Compound; Space group; System; Method; Remark; Computed energy band gap [eV]; measured
CrSi2; Fddd; +2% biaxial strain in the (001) plane; r2SCAN; -; 0.18; unstrained CrSi2 (P6222): band gap 0.3 eV (300 K)
CdAuNaS₂; No. 156; -; WC; -; 0.00; -
delafossite copper indium oxide; -; sheared by +2.4% between the [0001] and [11̄00] axes; WC; -; 0.27; -
MoW₂Nb; No. 216; -; SCAN+rVV10; -; 0.00; -
RbCsGeBr₄; No. 107; -; HSE06; -; 1.71; -
AlGa₂N₂P; No. 156; +2% biaxial strain in (112̄0), no Poisson relaxation; LAK; -; 0.00; -
CdMg₂O₃; No. 164; -; HSE06; -; 3.64; -
SnSrSe₂; No. 166; -; r2SCAN; -; 1.37; -
LiIrSe2; R-3m; -3% biaxial strain in the (11-20) plane; GLLB-SC; -; 1.22; -
InGaSSe2; Cc; -; LDA; -; 1.37; -
Bi₂SSeTe; No. 11; -; vdW-DF2; -; 0.38; -
Ta₃V; No. 123; -; WC; -; 0.00; -
HfVS₄; No. 187; at the lattice parameters of WHfS₄; HSE06+D3(BJ); -; 0.00; -
Sc3Ru2Si; P4/mmm; -; optB88-vdW; -; 0.00; -
Ca3MgSe4; P-43m; -; GW (G0W0 from r2SCAN); -; 4.42; -
Ba₄Po₃S; No. 221; -; r2SCAN+D3(BJ)-ATM; -; 1.91; -
platinum(II) sulfate; No. 82; -; M06-SX; -; 4.38; -
GaCuMg₂Se₄; No. 121; under uniaxial strain of +2.4% in the [110] direction; HISS+SOC; -; 2.56; -
Al₅GaSbAs₅; No. 156; biaxially strained by -4.5% in the (0001) plane; GW (G0W0 from HSE06); -; 0.81; -
chalcopyrite ZnSnN2; I-42d; +1% biaxial strain in the (001) plane, other dimensions held; PBEsol; -; 0.00; -
Y₂MgGeN₄; No. 121; -; B3LYP; -; 2.76; -
FeCu₂SiS₄; No. 121; -; PBEsol; not the ground state; 0.00; -
In₄BAs₃Sb₂; No. 8; -; r2SCAN+D3(BJ)+SOC; doubtful: so small a gap may close between the k-points; 0.02; -
cadmium diarsenide; No. 98; -; AM05; -; 0.40; band gap 1.0 eV (298 K)
wurtzite zinc telluride; No. 186; +2.4% biaxial strain in (0001), no Poisson relaxation; GLLB-SC; -; 1.73; ZnTe (P63mc): band gap 2.3 eV (nanostructure, micro-photoluminescence of single nanowires at room temperature)
TaNb3N4O4; Cm; -; HSE06; -; 2.90; -
calcium telluride; No. 221; -; PBE0; -; 1.06; CaTe (Fm-3m): optical gap 4.1 eV
indium niobate; No. 63; -; PBE0; -; 5.64; -
ordered ZrTe₀.₅Se₀.₅; No. 74; -; HSE06+D3(BJ); -; 0.00; -
Sb4SSeTe4; Pm; -; HISS; -; 0.81; -
Ga7As4Sb3; R3m; at 2 GPa; PBEsol; -; 0.00; -
ordered Cs₁.₅Li₁.₅P; No. 166; at the lattice parameters of Cs₃Li₃As₂; LDA; -; 1.25; -